Co<sub>2</sub>Pt<sub>3</sub>Ni (P-3), neutral Ni vacancy (V<sub>Ni</sub>), 36 atoms/cell / DFT-r2SCAN / DOS near E<sub>F</sub> (about ±0.4 eV): 0.905 states/eV per atom / spin polarization ratio near the Fermi energy: -55.76 % / total spin moment m<sub>s</sub> of the cell: 33.87 Bohr magnetons / maximum spin magnetic moment on a single atom: 2.152 Bohr magnetons
B2 barium monotelluride, neutral interstitial Te (Te<sub>i</sub>), 32 atoms/cell / TPSS / theoretical max. energy gap near E<sub>F</sub>: 0.488 eV / theoretical energy gap between occupied and unoccupied states: 0.488 eV
ordered SnS<sub>0.2</sub>Se<sub>0.8</sub> (C2/m) / DFT-PBEsol / enthalpy of formation: -0.44 eV/atom
CoPtCu<sub>4</sub> (P-3m1) / DFT-r2SCAN / DOS near E<sub>F</sub> (about ±0.2 eV): 0.446 states/eV per atom / spin polarization ratio near the Fermi energy: -31.94 % / maximum spin magnetic moment on a single atom: 2.006 Bohr magnetons
In<sub>6</sub>AlSb<sub>7</sub> (I-4m2), substitutional Ge on the In site (Ge<sub>In</sub>) (site 1 of 3), substituted fraction x = 1/12 / DFT-HSE06 (remark: doubtful: it includes the strain energy of another functional's geometry) / substitution energy: 1.31 eV
(100)-oriented ScSeS surface (P2<sub>1</sub>), 11.0 Å thin film / DFT-HSE06 (remark: doubtful: the cell's symmetry or starting geometry may have kept it from a lower structure) / theoretical energy band gap: 0.00 eV
zinc aluminum selenide (I-42m), substitutional Mg on the Al site (Mg<sub>Al</sub>), substituted fraction x = 1/10 / DFT-PBEsol / substitution energy: 0.68 eV
LaPdGe<sub>2</sub> (Cmcm) / PET-MAD-S 1.6 (machine-learned potential) / average volume per atom: 21.1 Å^3/atom
Heusler TiNi<sub>2</sub>Ga / HLE17 / theoretical energy band gap: 0.00 eV
(001)-oriented ScHfNi surface (Pnma), 11.4 Å thin film / DFT-PBEsol / surface energy per unit area: 1.85 J/m2
(10-10)-oriented Mg<sub>3</sub>Y<sub>3</sub>CuZn<sub>2</sub> surface (P-62m), 6.4 Å thin film / AM05 / DOS near E<sub>F</sub> (about ±0.2 eV): 1.154 states/eV per atom
Zr<sub>2</sub>Co<sub>2</sub>Sn (Cmmm) / DFT-HSE06 (remark: doubtful: it includes the strain energy of another functional's geometry) / enthalpy of formation: -0.23 eV/atom
germanium monophosphide (P-3m1), two-dimensional crystal, 1L nanosheet / HSE06+D3(BJ) / theoretical energy band gap: 2.05 eV; vs experiment: bulk GeP (C2/m): band gap = 0.9 eV
Ca2Au3Zn4Sn (C222), In substituting for Au (8-fold site), 1 in 9 / DFT-PBEsol / DOS near E<sub>F</sub> (about ±0.4 eV): 0.407 states/eV per atom
MoAl5 (P6322), Sn substituting for Mo, 1 in 8 / SG4 / DOS near E<sub>F</sub> (about ±0.4 eV): 0.319 states/eV per atom
Cd2OS (Cm), (010) surface, 9.7 Å film / DFT-HSE06 / EA: 4.37 eV